Formula  Symmetry  Case  lab value  Method  Volume [Å³ per atom]
Mn2TiRuO6  Ibca  -  -  r2SCAN+U  11
TaSeS  R3m  -  -  r2SCAN+rVV10  21
Gd2OS2  P21/c  -  volume 19.89 Å³/atom (293 K, diffraction)  PBE  20
Ag2PS3  P-1  -  Ag2PS3 (P212121): volume 20.21 Å³/atom (diffraction)  r2SCAN+D4  21
Na₃Hg₂  P4₂/mnm  -  volume 27.57 Å³/atom (193 K, diffraction)  PBE  28
RbMgF3  P63/mmc  -  -  r2SCAN  14
Cs₂HfTe₃  Imma  no spin  -  PBE  43
YCd₂  P6/mmm  -  YCd2 (P-3m1): volume 24.09 Å³/atom (diffraction)  r2SCAN  24